DFT results

In the lab, Hg0.2Cd0.8Te (alloy, F-43m) shows a band gap of 1.05 eV (300 K, optical transmission). With HSE06, we obtain for ordered Hg0.2Cd0.8Te in R3m, No. 160 a computed band gap of 1.0 eV.
With anisotropic Eliashberg theory in r2SCAN, we obtain for Mo7Si in Pm-3 (spin-orbit: if heavy) a superconducting temperature by anisotropic Eliashberg theory in r2SCAN, with any correction for spin-orbit coupling of 7.1 K.
With r2SCAN, we obtain for Zn2AlPN4 in Aem2, No. 39 a density of 4.89 g/cm³ and a cohesive energy of 4.47 eV/atom.
Calculations on PbSn2As2 in R-3m, No. 166 with vdW-DF3-opt2 yield a volume of 27 Å³ per atom.
With r2SCAN+rVV10, we obtain for SrCd2As2 in P-3m1 a bulk modulus of 55 GPa.
Calculations on gallium niobate in P2/c, No. 13 with HSE06 yield a computed least direct gap of 4.89 eV, a density of 5.94 g/cm³ and an energy above competing phases of 23 meV/atom.
With an optimally tuned hybrid (PBE-based), we obtain for gamma-bismuth triborate in P2_1/c, No. 14 a tuned share of exact exchange at short range of 32.9 % and a spread of the Wannier function that it's tuned on of 0.85 Å².
With r2SCAN, we obtain for Mg16Cr3S19 in R-3m (remark: the magnetic order is undecided) a magnetic moment of 0.0 μB per atom.
With HSE06, we obtain for Be2PtS3 in P-4m2, No. 115 a formation energy of -1.0 eV per atom.
With r2SCAN with spin-orbit coupling, we obtain for gold monoselenide in P2_1/c, No. 14 a band gap by r2SCAN with spin-orbit coupling of 0.00 eV.
Calculations on In3SiS4 in I-43m, No. 217 with r2SCAN yield a spin polarisation of the current, negative for the minority spin of 0.00 %, a lowest plasma frequency of any direction of 2.55 eV, a highest plasma frequency of any direction of 2.55 eV, a resistivity times mean free path of 31.3 10⁻¹⁶ Ω m², a resistivity times mean free path, along the best axis of 31.3 10⁻¹⁶ Ω m² and a resistivity times mean free path, along the worst axis of 31.3 10⁻¹⁶ Ω m².
With r2SCAN, we obtain for SrHg3Ti4O12 in R-3, No. 148 a volume of 12 Å³ per atom.
Calculations on CuHg2GaSe4 in I-42m with HSE06 yield a computed band gap of 0.5 eV.
Calculations on NdNbO4 in I41/amd with r2SCANh yield a density of 5.29 g/cm³ and an energy above competing phases of 96 meV/atom.
With r2SCAN+rVV10, we obtain for ScSbS3 in P2_1/m, No. 11 a magnetic moment of 0.0 μB per atom.
With r2SCAN, we obtain for a TlCu3Sc2S5(130) slab in Cmcm, No. 63 a surface energy of 0.4 J/m².
With r2SCAN, we obtain for Ba3PbMn3O10 in Cmc2_1, No. 36 a volume of 14 Å³ per atom.
Calculations on Mn4CoNi3 in Im-3m, No. 229 with r2SCAN yield a largest atomic moment of 3.62 μB, a magnetisation of 2.26 T, a size of the spin polarisation at Fermi level of 84 % and a lead of parallel spins over the best other order of 133 meV per magnetic atom.
With HSE06+D3, we obtain for HgSb2 in R-3m, No. 166 a computed band gap of 0.0 eV.
Calculations on Mg3MoO6 in R3, No. 146 with r2SCAN yield a lattice thermal conductivity in its best direction at 300 K by the Boltzmann equation in r2SCAN of 6.74 W/(m K).
With r2SCAN, we obtain for a CdZn2O3(100) slab in Imm2, No. 44 an ionization energy of 5.8 eV.
Calculations on a LiTi2CO2(01-13) slab in P-3m1, No. 164 with r2SCAN yield a work function of 2.9 eV.
Calculations on Co2AlSi in Fm-3m, No. 225 with r2SCAN, for the best-conducting or the mean polarisation (remark: above a zero of ε1 at 1.44 eV that is too damped to count) yield an energy of the lowest plasmon for the best-conducting or the mean polarisation of 22.81 eV.
With r2SCAN, we obtain for Sc4Zr2Si6O19N2 in C2/m, No. 12 a bulk modulus of 177 GPa.